DFT results

When BaSe3Si in #12 is calculated with r²SCAN, the cell length a is 11.45 angstrom, the cell parameter along the b axis is 9.453 angstrom, the unit-cell parameter c is 5.401 angstrom and the β (conventional cell) is 93.33 deg.

When Hg2CuTi-type CoGeMn2 is calculated with GGA-PBEsol (remark: doubtful), the cell length a is 5.664 angstrom. In the lab, CoGeMn2 (F-43m) shows a = 5.8 Å (polycrystal, powder XRD).

We ran r²SCAN on a B dopant on a C site (B_C) in AsC2Hf4Te in #187 (on 1 of 8 sublattice sites) and found that its cell length a is 3.485 angstrom, its unit-cell parameter c is 12.77 angstrom, its ⟨d⟩ from the doped site to its 6 NNs is 2.372 angstrom and its change in average atomic volume is 0.829 %.

We ran r²SCAN on As2GaIn2P in #156 and found that its cell length a is 4.167 angstrom and its unit-cell parameter c is 20.48 angstrom.

When a Ti dopant on a Hf site (Ti_Hf) in C2HfTa3 in #164 (on 1 of 6 sublattice sites) is calculated with r²SCAN, the cell length a is 6.278 angstrom, the unit-cell parameter c is 5.008 angstrom, the ⟨d⟩ from the doped site to its 3 NNs is 2.186 angstrom and the change in average atomic volume is -0.849 %.

When davemaoite (CaO3Si) in #221 is calculated with HSE, the cell length a is 3.567 angstrom, the D_calc is 4.249 g/cc, the mean nearest-neighbour (NN) spacing is 1.931 angstrom and the average bond length from Si to its 6 closest atoms is 1.784 angstrom. Measurements on it find a density of 4.25 g/cm³ (perovskite).

We ran r²SCAN on PtNiCu2 in P4/mmm and found that its cell length a is 3.653 angstrom and its unit-cell parameter c is 3.686 angstrom.

When AlNaSe2 in #12 is calculated with HSE, the cell length a is 6.464 angstrom, the cell parameter along the b axis is 13.71 angstrom, the unit-cell parameter c is 6.215 angstrom, the D_calc is 2.754 g/cc, the mean nearest-neighbour (NN) spacing is 2.520 angstrom and the β (conventional cell) is 114.4 deg.

We ran GGA-PBEsol on P2PrRu2 in #139 and found that its cell length a is 4.027 angstrom and its unit-cell parameter c is 9.651 angstrom.

We ran r²SCAN on RuPt4 in I4/m and found that its cell length a is 6.181 angstrom and its unit-cell parameter c is 3.902 angstrom.

We ran GGA-PBEsol on Pb substituting for Bi in AmBi in R-3m (1 in 14) and found that its cell length a is 4.491 angstrom, its unit-cell parameter c is 11.12 angstrom, its ⟨d⟩ from the doped site to its 6 NNs is 3.219 angstrom and its change in average atomic volume is 0.041 %.

When a Re dopant on an Al site (Re_Al) in Al2Ru in #139 (on 1 of 18 sublattice sites) is calculated with r²SCAN, the cell length a is 3.056 angstrom, the unit-cell parameter c is 8.920 angstrom, the ⟨d⟩ from the doped site to its 14 NNs is 2.814 angstrom and the change in average atomic volume is 1.202 %.

We ran GGA-PBEsol on CoCuInSc in #216 and found that its cell length a is 6.229 angstrom, its D_calc is 7.756 g/cc, its mean nearest-neighbour (NN) spacing is 2.697 angstrom and its minimum atomic pair distance r_min is 2.697 angstrom.

We ran r²SCAN on a Pt dopant on an Ag site (Pt_Ag) (14-fold site) in Ag3Sc4Zr in #123 (on 1 of 12 sublattice sites) and found that its cell length a is 3.318 angstrom, its unit-cell parameter c is 15.08 angstrom, its ⟨d⟩ from the doped site to its 14 NNs is 3.105 angstrom and its change in average atomic volume is -0.757 %.

When a Bi dopant on a Te site (Bi_Te) (site 2 of 3) in Cd5Se3Te3Zn in #156 (on 1 of 9 sublattice sites) is calculated with r²SCAN, the cell length a is 4.423 angstrom, the unit-cell parameter c is 21.97 angstrom, the ⟨d⟩ from the doped site to its 4 NNs is 2.750 angstrom and the change in average atomic volume is 0.426 %.

We ran GGA-PBEsol on a slab model of the (100) surface of CoGe2 (approximately 7 Å thick) and found that its cell length a is 3.333 angstrom, its cell parameter along the b axis is 7.012 angstrom, its mean nearest-neighbour (NN) spacing is 2.392 angstrom and its height difference Δz between the highest and lowest atoms is 5.451 angstrom.

When Zr5P2S4 in R-3m is calculated with r²SCAN+D3(BJ), the cell length a is 3.614 angstrom and the unit-cell parameter c is 56.02 angstrom.

We ran r²SCAN+D3(BJ) on ordered Sn0.5Ge0.5Se2 in #10 and found that its cell length a is 6.162 angstrom, its cell parameter along the b axis is 3.711 angstrom, its unit-cell parameter c is 6.446 angstrom, its D_calc is 5.714 g/cc, its mean nearest-neighbour (NN) spacing is 2.602 angstrom and its β (conventional cell) is 90.10 deg.

We ran r²SCAN on MgO4Se in #82 and found that its cell length a is 5.369 angstrom and its unit-cell parameter c is 7.708 angstrom.

We ran r²SCAN on a Fe dopant on a Rh site (Fe_Rh) in Ca2Ge2NiRh in #115 (on 1 of 4 sublattice sites) and found that its cell length a is 4.184 angstrom, its unit-cell parameter c is 6.741 angstrom, its ⟨d⟩ from the doped site to its 4 NNs is 2.414 angstrom and its change in average atomic volume is -0.105 %.

When a Co dopant on a Fe site (Co_Fe) in Fe2K3NaO8 in #164 (on 1 of 6 sublattice sites) is calculated with r²SCAN, the cell length a is 5.779 angstrom, the unit-cell parameter c is 7.484 angstrom and the change in average atomic volume is 0.294 %.

When V substituting for Hf (next to 3 N) in Hf3Zr3CN3 in Cm (1 in 9) is calculated with r²SCAN, the cell length a is 5.603 angstrom, the cell parameter along the b axis is 3.235 angstrom, the unit-cell parameter c is 15.76 angstrom, the ⟨d⟩ from the doped site to its 3 NNs is 2.192 angstrom and the change in average atomic volume is -1.692 %.

When a Si dopant on a Sb site (Si_Sb) in LaNiSb in #194 (on 1 of 8 sublattice sites) is calculated with r²SCAN, the cell length a is 4.373 angstrom, the unit-cell parameter c is 8.498 angstrom, the ⟨d⟩ from the doped site to its 3 NNs is 2.340 angstrom and the change in average atomic volume is -1.544 %.

When a W dopant on a Pt site (W_Pt) (site 1 of 2) in D0c AlPt3 (16.7% W substitution) is calculated with r²SCAN, the cell length a is 5.561 angstrom, the unit-cell parameter c is 7.740 angstrom, the ⟨d⟩ from the doped site to its 12 NNs is 2.766 angstrom and the change in average atomic volume is 1.396 %.